DFT results

Formula	Space group	Case	experimental value	Functional	Result
GaTeCl	P63mc	-	GaTeCl (Pnnm): volume 28.80 Å³/atom (diffraction)	r2SCAN+D4	cell volume per atom 30.8 Å3/atom
ZnGa2P4	C2/c	-	-	r2SCAN	cell volume per atom 19.8 Å3/atom
AuCd3	P63cm	-	-	r2SCAN	enthalpy of formation -0.17 eV/atom
TiP-type hafnium monophosphide	-	-	-	r2SCAN	cell volume per atom 18.0 Å3/atom
MgAlSi	P-62m, hexagonal	-	-	r2SCAN	theoretical density 2.50 g cm⁻³; decomposition energy ΔE<sub>d</sub> (compound minus competing phases) 88 meV atom⁻¹; cohesive energy 3.34 eV/atom; total density of states (TDOS) at E<sub>F</sub> 0.40 per eV per atom
ScNi<sub>3</sub>CuH<sub>4</sub>	Cm, monoclinic	-	-	r2SCAN	enthalpy of formation -0.21 eV/atom
CsRbAu<sub>2</sub>	Fm-3m, cubic	carriers: holes	-	a model fitted to full electron-phonon transport (PBEsol, on bands fitted to HSE06's, with spin-orbit coupling)	highest direction-averaged hole power factor (PF), modeled by a fit to full matrix elements 3.9 μW/(cm K²)
YTeSe	Cmcm, orthorhombic	-	-	r2SCAN+rVV10, from the optical spectrum	plasma frequency of the conduction electrons 4.06 eV
La<sub>2</sub>GeF<sub>2</sub>	P-3m1, trigonal	-	-	r2SCAN	enthalpy of formation -2.80 eV/atom
KNb<sub>3</sub>O<sub>7</sub>	I-4m2, tetragonal	wavelength: 633, thickness: 200	-	PBEsol, for the best-conducting or the mean polarisation	lowest plasmon energy (best-conducting or mean polarization) 1.91 eV
KSn<sub>2</sub>	Imma, orthorhombic	-	-	r2SCAN	enthalpy of formation -0.23 eV/atom
SrCu<sub>2</sub>Al	R-3m, rhombohedral	-	-	r2SCAN, from the optical spectrum	plasma frequency of the conduction electrons 5.82 eV